Simulation summary

CuAgCs2O4 (#38) by r2SCAN+rVV10 => volume 22.5 Å^3/atom
sodium cyanate (NaOCN) (#144) by GGA-PBE => volume 20.9 Å^3/atom
HgCsBr3 (#221) by r²SCAN => volume 35.1 Å^3/atom [lab value: volume 38.42 Å³/atom (diffraction)]
LiThAgP2 (P3m1) by r2SCAN+rVV10 => volume 20.5 Å^3/atom
LiCaNiF6 (C2/c) by r2SCAN+U => volume 11.9 Å^3/atom
AgBaSb (#194) by r2SCAN+rVV10 => volume 31.2 Å^3/atom [lab value: volume 30.99 Å³/atom (diffraction)]
Gd2RbCl7 (#65) by r²SCAN => volume 31.3 Å^3/atom
NbTeBr2Cl (#13) by r2SCAN+D4 => volume 29.5 Å^3/atom